ZnSe (R3m) / r2SCAN / highest phonon frequency: 249 cm-1 / highest longitudinal phonon frequency at gamma: 249 cm-1 / mean phonon frequency: 153 cm-1 / Debye temperature of the mean phonon frequency: 294 K / widest phonon gap: 0 cm-1 / zero point energy: 28.5 meV/atom [experiment: ZnSe (F-43m): Debye temperature = 289 K (calorimetric, low-temperature heat capacity); ZnSe (zincblende, F-43m): zone-centre LO phonon = 250 cm⁻¹ (298 K)]
trigonal Ca2SnSe3 (P-3m1) / r2SCAN+rVV10 and r2SCAN / electron Frohlich coupling: 1.36 / electron polaron binding: 31 meV / electron polaron mass: 0.35 m_e / hole Frohlich coupling: 1.65 / hole polaron binding: 36 meV / hole polaron mass: 0.52 m_e
rhombohedral tribarium phosphate (R-3m) / r2SCAN / isochoric specific heat at 298 K: 0.385 J/(g K)
orthorhombic InCrO4 (Cmcm) / r2SCAN+U / rms displacement at 298 K (In, a): 0.085 Å / rms displacement at 298 K (In, b): 0.090 Å / rms displacement at 298 K (In, c): 0.067 Å / rms displacement at 298 K (Cr, a): 0.067 Å / rms displacement at 298 K (Cr, b): 0.084 Å / rms displacement at 298 K (Cr, c): 0.075 Å
α-strontium metatantalate / r2SCAN / rms displacement at 298 K (O, a): 0.079 Å / rms displacement at 298 K (O, b): 0.074 Å / rms displacement at 298 K (O, c): 0.078 Å
tetragonal Hf3TiO8 (I-42m) / r2SCAN / highest mode slope: 2.2 cm-1/GPa / highest mode Gruneisen parameter: 0.62 / least Gruneisen parameter of modes from 50 cm-1: 0.2 / bulk modulus: 208 GPa
rhombohedral Ge8Te7Se (R3m), free carriers (electrons) / PBEsol on HSE06 bands + SOC (remark: Along at least one direction, the mobility isn't converged) / effective density of states at 300 K: 0.35 ×10¹⁹ per cm³ / modelled Seebeck coefficient at 1e18 per cm3 at 300 K: -290 μV/K / modelled highest power factor at 300 K: 14 μW/(cm K²) / electronic permittivity: 28.9 / static permittivity: 55.9 / highest phonon energy: 23 meV
tetragonal YFe2Si2 (I4/mmm) / r2SCAN / highest mode slope: 5.6 cm-1/GPa / highest mode Gruneisen parameter: 1.73 / least Gruneisen parameter of modes from 50 cm-1: 1.23 / bulk modulus: 127 GPa
orthorhombic AIS, free carriers (electrons) / HSE06 + SOC / highest power factor over relaxation time (300 K): 1.6 ×10¹⁰ W/(m K² s) / highest power factor over relaxation time (600 K): 4.5 ×10¹⁰ W/(m K² s) / highest power factor over relaxation time (900 K): 8.0 ×10¹⁰ W/(m K² s)
monoclinic AlWO4 (C2/m), p-type carriers / r2SCAN+U + SOC (remark: The holes are so heavy that they may hop rather than move in bands, which the calculation assumes) / highest power factor over relaxation time (300 K): 13 ×10¹⁰ W/(m K² s) / highest power factor over relaxation time (600 K): 10 ×10¹⁰ W/(m K² s) / highest power factor over relaxation time (900 K): 7.7 ×10¹⁰ W/(m K² s)
CuZn2GaTe4 (I-42m), holes / r2SCAN + SOC (remark: The undoped crystal's own electrons and holes change the coefficient by 10 μV/K or more up to 10¹⁸ per cm³ at 900 K, and the second set's often at heavier doping and lower temperature too. Those values hang on the gap, and on giving electrons and holes the same relaxation time. r2SCAN usually makes a gap too narrow. HSE06 gives these bands a gap of 1.54 eV) / Seebeck coefficient at 600 K (doping 1e+18 per cm³): 545 μV/K / Seebeck coefficient at 600 K (doping 1e+19 per cm³): 349 μV/K / Seebeck coefficient at 600 K (doping 1e+20 per cm³): 170 μV/K / Seebeck coefficient at 600 K (doping 1e+21 per cm³): 63 μV/K
BaSiO3 (R-3m) / r2SCAN / strongest infrared line: 396 cm-1 / strongest infrared line's intensity: 1503 km/mol / total infrared intensity: 4563 km/mol / highest polar longitudinal frequency: 813 cm-1